Band gap, by material and method

β1-Ni3Si: calculated: GGA-PBE 0.00 eV; revTPSS 0.00 eV; LDA 0.00 eV; BEEF-vdW 0.00 eV; GGA-PBEsol 0.00 eV; optB86b-vdW 0.00 eV; LDA+SOC 0.00 eV; HSE 0.00 eV | experiment: 0 eV (metallic, no gap)
KEuSiS4 (P21): calculated: GGA-PBE 0.00 eV; r²SCAN 0.06 eV; PBE0 1.87 eV; LDA 0.00 eV; revPBE 0.00 eV; PBEsol with Hubbard-I f levels, on the r²SCAN structure 1.10 eV; GGA-PBEsol 0.00 eV; HSE 1.01 eV | experiment: 1.72 eV
EuCuScS3 (Cmcm): calculated: r²SCAN 0.14 eV; HSE 1.40 eV; r²SCAN+rVV10 0.12 eV | experiment: 1.63 eV (powder, diffuse reflectance)
2H-NbSe2 (P63/mmc): calculated: LDA 0.00 eV; GGA-PBEsol 0.00 eV; vdW-DF-C09 0.00 eV; HISS 0.00 eV; rVV10 0.00 eV; r²SCAN 0.00 eV; SCAN 0.00 eV; LDA (VWN) 0.00 eV | experiment: 0 eV (2H, a metal, no gap)